Crystal	Space group	System	Functional	Calculated VBM–CBM gap [eV]	measured
Sn3Se4Te2	P-6m2	-	mTASK	0.00	-
brookite TiO$_2$	Pbca	-	DFT-HSE06	3.79	band gap 3.0 eV (brookite)
CuAuSn	I4/mmm	+3.6% uniaxial strain along [100], other dimensions held	r2SCAN+SOC	0.00	-
HfGeSi$_2$O$_8$	P3	+0.8% equibiaxial strain in (0001)	HSE06@PBE	6.41	-
Al$_7$P$_4$Sb$_3$	R3m	-	DFT-HSE06	0.87	-
Re$_3$VS$_4$Te$_4$	R3m	-	DFT-HSE06	0.00	-
Ca$_2$TiO$_4$	P4$_1$22	under uniaxial strain of +1.5% in the [001] direction	DD-RSH-CAM	6.55	-
Cs$_2$NbCl$_4$I$_2$	I4/mmm	-	r2SCAN+SOC	0.00	-
BaRuGeO$_6$	P312	-	rSCAN	0.00	-
Sc4O3	I4/mmm	on the lattice of Y4O3	OFR2	0.00	-
Pd$_8$Sn$_2$Bi	C2/m	under uniaxial strain of -1.6% in the [100] direction	DFT-HSE06	0.00	-
Ga$_2$AlPAs$_2$	Imm2	-	HSE06@PBE	1.96	-
scheelite-type LuVO$_4$	I4$_1$/a	+0.8% equibiaxial strain in (001)	DD-RSH-CAM	5.52	LuVO4 (I41/amd): optical gap 3.76 eV (at an unstated temperature, by optical absorption, on a single crystal)
SrHfO$_3$	Cmcm	under uniaxial strain of -1% in the [100] direction	DFT-r2SCAN	3.88	unstrained SrHfO3 (cubic perovskite, Pm-3m): band gap 6.1 eV
LaFeSi3	I4mm	-3% uniaxial strain along [110]	DFT-HSE06	0.00	-
SrV$_{10}$O$_{15}$	Cmce	under uniaxial strain of +2% in the [010] direction	DFT-PBEsol	0.00	-